{"formula": "HfRhNiCu", "sg": "Pmmm", "xc": "LDA (VWN)", "density of states within about 0.2 eV of the Fermi energy [states/eV per atom]": 0.299, "average electron speed at the Fermi level [10⁵ m/s]": 2.883}
{"formula": "orthorhombic nickel germanide", "sg": "Pnma", "case": "+2% [001] uniaxial strain", "xc": "DFT (LDA)", "mean atomic volume [A^3/atom]": 12.9, "measured": "unstrained NiGe (Pnma): volume 13.40 Å³/atom (diffraction)"}